Simulation summary

formula, space group, method, static permittivity, measured
CaO₅SiSn, C2/c, r²SCAN+D4, 18.9, "static permittivity = 11.4 (polycrystal, microwave dielectric measurement)"
rock-salt CsF, Fm-3m, B3LYP, 10.0, "static permittivity = 7.77 (NaCl structure, 200 K)"